Simulation summary

Compound; Space group; Case; Method; Remark; Result; experimental value
AgIn₅Te₃; No. 189; -; r2SCAN meta-GGA; -; "crystal density 6.512 g/cm^3; average distance from each atom to its closest neighbor 3.078 Å; lattice parameter a 9.348 Å; unit-cell parameter c 3.588 Å; d_avg (In site to first-shell neighbours) 3.368 Å"; -
Ni₂AsBr; No. 187; at 10 GPa; DFT (PBEsol); -; cell volume per atom 14.4 A^3/atom; -
CdZnSSe; P3m1; on the lattice of HgZnSSe; CHGNet 0.3.0+D3(BJ) (machine-learned potential); without LO-TO splitting; highest optical phonon frequency at Γ 245 cm-1; -
ReCoTa; No. 156; -; RPBE; doubtful: it includes the strain energy of another functional's geometry; E_f 0.05 eV per atom; -
InScY₂N₄; No. 139; -2% biaxial strain in the (110) plane; PET-OMAD-S+D3(BJ) (machine-learned potential); without LO-TO splitting; highest optical phonon frequency at Γ 599 cm-1; -
TiHfSn₂O₆; No. 38; -; DFT (PBE); -; calculated minimum direct band gap 1.957 eV; -
Al₄ZnMnTe₈; No. 5; -0.5% biaxial strain in the (001) plane; DFT (PBEsol); -; cell volume per atom 29.8 A^3/atom; -
SnAl₃; No. 223; on the lattice of Zr3Sn; r2SCAN meta-GGA; doubtful; N(E) within ~0.2 eV of EF 0.580 states/eV per atom; -
CaH₄ZnO₄; -; 2D slab; DFT (PBE); -; IP 4.36 eV; -
NbO₂; No. 139; -; SevenNet-0 (machine-learned potential); -; cell volume per atom 14.4 A^3/atom; NbO2 (I41/a): volume = 11.59 Å³/atom (diffraction)
Co4MgGe; P-6m2; at 5 GPa; DFT (PBE); doubtful; N(E) within ~0.2 eV of EF 1.582 states/eV per atom; -
AlInAsSb; No. 156; -; SevenNet-0 (machine-learned potential); -; softest optical mode frequency at q = 0 (negative if unstable) 55.91 cm-1; -
AgNaCl₂; No. 166; -; DFT (PBE); -; cell volume per atom 22.7 A^3/atom; -
CoCdBr₄; -; 2D slab, +2% biaxial strain in its plane; DFT (PBE); -; "average distance from each atom to its closest neighbor 2.665 Å; thickness t measured between outermost atomic centres 2.945 Å; minimum distance from Cd to its nearest neighbors 2.808 Å; maximum distance from Cd to its first-shell neighbors 2.834 Å"; -
Ni8SiGe7; Pm; +1.6% biaxial strain in the (001) plane; SevenNet-0 (machine-learned potential); -; "ΔE vs. the undeformed cell 2.507 meV/atom; mean biaxial stress (tension positive) 1.913 GPa"; -
Mo4S7Se; P3m1; at 4 GPa; PBE+D3(BJ); -; conduction-band effective mass 0.54 mₑ; -
ZrSSe; No. 156; -; GW (G₀W₀@PBE); -; calculated energy gap 1.06 eV; ZrSSe (alloy, P-3m1): band gap = 1.32 eV (optical absorption)
SnGeSi2O8; Cmm2; -1% biaxial strain in the (001) plane; r2SCAN meta-GGA; -; conduction-band effective mass 0.34 mₑ; -
cubic perovskite SnCaO₃; -; -; DFT (PBE); -; "Hill shear modulus 82.86 GPa; VRH-averaged elastic modulus E 209.6 GPa; elastic constant C11 291.6 GPa; elastic constant C12 76.70 GPa; elastic constant C44 69.58 GPa"; SnCaO3 (Pnma): shear modulus = 89.3 GPa (powder, ultrasonic interferometry)
Sb₂S₃; -; 2D slab, +2.4% uniaxial strain along a shortest lattice vector; HSE06@PBE; -; calculated minimum direct band gap 1.361 eV; -
In₃Ag; No. 139; +1% biaxial strain in the (001) plane; MACE-MPA-0 (machine-learned potential); -; cell volume per atom 24.5 A^3/atom; -
TaK₂SbO₆; No. 225; -; DFT (PBE); -; conduction-band effective mass 0.35 mₑ; -
SnHf₂GeO₈; No. 71; -; r2SCAN meta-GGA; without LO-TO splitting; highest optical phonon frequency at Γ 802 cm-1; -
Zn₃Pb₃TeS₂Se₃; No. 157; -; GLLB-SC; -; harmonic average of the effective mass of holes over crystal directions 0.717 mₑ; -